With DFT (PBEsol), we obtain for orthorhombic CuSbTe (Pmn21, no. 31) a lowest optical phonon at the zone centre (negative if imaginary) of 49.84 cm⁻¹, an electron-phonon coupling constant λ of 0.516 and an electrons' mean free path at 300 K of 6.865 nm.
Calculations on Fr2AgAsCl6 (Fm-3m) (+2.4% biaxial strain in the (001) plane, other dimensions held) with PET-MAD-S 1.6+D3(BJ) (machine-learned potential) yield an energy relative to the unstrained cell of 7.567 meV/atom and a mean in-plane stress, positive in tension of 1.685 GPa.
With PET-OMAD-S (machine-learned potential), we obtain for LaSi2Ge3 (Imm2) a bulk modulus of 77 GPa.
With RPA@r²SCAN, we obtain for tetragonal TlLi2PO4 (I-42m, no. 121) a formation energy of -2.17 eV/atom.
Calculations on orthorhombic HfSc2N3 (Immm, no. 71) with hybrid DFT (HSE06) (remark: without LO-TO splitting) yield a highest zone-center phonon frequency of 583 cm-1.
With DFT (r2SCAN), we obtain for hexagonal radium oxide (P63/mmc, no. 194) a mean electronic relative permittivity of 4.330, a long-wavelength refractive index (mean over directions) of 2.081 and a birefringence (extraordinary less ordinary index) of 0.019.
Calculations on tetragonal MgAgRbCl4 (I4mm, no. 107) (on the lattice of RbKMgCl4) with DFT (PBEsol) (remark: without LO-TO splitting) yield a highest zone-center phonon frequency of 320 cm-1.
Calculations on tetragonal ordered Mg0.25Cd0.25Zn0.5S (I-42m, no. 121) (+1.5% uniaxial strain along [110]) with hybrid DFT (HSE06) yield a calculated smallest direct gap of 3.183 eV.
With DFT (PBEsol), we obtain for SrBeSbH (P3m1) (-1.5% uniaxial strain along [0001]) an energy relative to the unstrained cell of 0.958 meV/atom and a uniaxial stress, positive in tension of -1.072 GPa.
With vdW-DF-cx, we obtain for BaSrCaFeS6 (F-43m) a net magnetic moment of 0.29 μB/atom.
Calculations on cubic NiY (Pm-3m, no. 221) (on the lattice of YPt) with r²SCAN+rVV10 yield a density of states within about 0.2 eV of the Fermi level of 0.707 states/eV per atom, a mean Fermi velocity of 6.085 10⁵ m/s, a largest spin moment on one atom of 0.000 μB, a Drude plasma energy (mean over directions) of 5.894 eV and a resistivity times mean free path, ρλ (mean over directions) of 8.867 10⁻¹⁶ Ω m².
With HISS+SOC, we obtain for rhombohedral ordered Cd0.4Zn0.6Se0.6Te0.4 (R3m, no. 160) (-1% biaxial strain in the (11-20) plane) a calculated band gap of 0.99 eV.
With PET-MAD-S 1.6 (machine-learned potential), we obtain for orthorhombic ordered V3Mo0.5W1.5 (Amm2, no. 38) a volume of 14.4 Å³/atom.
Calculations on ScInSe2 (P63/mmc) (+1% biaxial strain in the (0001) plane) with r²SCAN-L yield an energy relative to the unstrained cell of 1.150 meV/atom and a mean in-plane stress, positive in tension of 0.830 GPa.
With optB86b-vdW, we obtain for La2Zr2O7 (C2/m) (remark: doubtful: it includes the strain energy of another functional's geometry) a formation energy of -3.59 eV/atom. Experiment gives La2Zr2O7 (Fd-3m) a formation enthalpy of -4102 kJ/mol (powder, 298 K, high-temperature oxide melt drop solution calorimetry).
Calculations on rhombohedral Pb7SSe5Te (R3m, no. 160) with DFT (PBEsol) (remark: without LO-TO splitting) yield a highest zone-center phonon frequency of 202 cm-1.
With DFT (r2SCAN), we obtain for CuPt-ordered Ga2PAs (R3m) (+0.5% biaxial strain in the (0001) plane) a strain normal to the (0001) plane of -0.210 %.
Calculations on Zn4HgSeTe4 (I-4) with PBEsol+D3(BJ) yield a mean electron effective mass of 0.05 m_e.
Calculations on rhombohedral PbCaAgNaCl6 (R3, no. 146) with DFT (r2SCAN) yield a mean electron effective mass of 1.27 m_e.
With PET-OMAD-S (machine-learned potential), we obtain for rhombohedral Al2Ga2BSb5 (R3m, no. 160) a volume of 26.5 Å³/atom.
With TM, we obtain for orthorhombic W3Ta2Hf (Amm2, no. 38) (on the lattice of TiTa2W3) a calculated band gap of 0.00 eV.
With M06-SX, we obtain for In2AlGaB2As6 (P1) (on the lattice of In2AlGaB2P6) a calculated band gap of 0.92 eV.
With HISS, we obtain for cubic Ti4C3N (Pm-3m, no. 221) a volume of 9.7 Å³/atom.
Calculations on AgCr4NiTe8 (F-43m) with DFT (PBEsol) yield a net magnetic moment of 0.75 μB/atom.
With DFT (r2SCAN), we obtain for PtGe2 (Fm-3m) a highest zone-centre vibration of the computed cell of 220.0 cm⁻¹.
With DFT (PBEsol), we obtain for monoclinic AuAg3CsRbP2 (Cm, no. 8) a hole mass (harmonic mean over directions) of 0.281 m_e, a shear modulus (Hill average) of 5.07 GPa, a Young's modulus (Hill average) of 14.45 GPa, a highest zone-centre vibration of the computed cell of 427.3 cm⁻¹, an energy of mixing from RbCsAu4P2 and RbCsAg4P2 in the I-4m2 structure of -2.810 meV/atom and a Poisson's ratio (Hill average) of 0.427.
Calculations on cubic ordered Mg0.75Hg0.25Te (P-43m, no. 215) (+3% uniaxial strain along [001], other dimensions held) with DFT (PBEsol) yield an energy relative to the unstrained cell of 4.363 meV/atom and a uniaxial stress, positive in tension of 1.373 GPa.
With rVV10, we obtain for rhombohedral Sr2SCl2 (R-3m, no. 166) a bulk modulus of 24 GPa.
With r²SCAN+rVV10, we obtain for triclinic Sn3Se3S2Te (P1, no. 1) a density of 5.466 g/cm³, a mean distance to the nearest neighbour of 2.654 Å, a lattice constant a of 6.613 Å, a lattice constant b of 6.614 Å, a lattice constant c of 7.335 Å and a mean distance from the Sn site to its 6 nearest neighbours of 2.707 Å.
With hybrid DFT (HSE06), we obtain for tetragonal CuAgAu2 (P4/mmm, no. 123) a formation energy of -0.07 eV/atom.
Calculations on L10 FePt (P4/mmm) (at 6 GPa) with MACE-MPA-0 (machine-learned potential) yield a volume of 13.7 Å³/atom. As measured, FePt (P4/mmm) at ambient pressure has a volume of 13.80 Å³/atom (diffraction).
With r²SCAN+D3(BJ)-ATM, we obtain for Al2SeSI2 (P-1) (remark: doubtful) a hole mass (harmonic mean over directions) of 0.855 m_e.